Ta2O5 (space group I4/mmm), under 3 GPa pressure / PET-OMAD-S (machine-learned potential) / volume 18.4 Å³ per atom [experimental value: Ta2O5 (Pmmm) at ambient pressure: volume = 12.73 Å³/atom (diffraction)]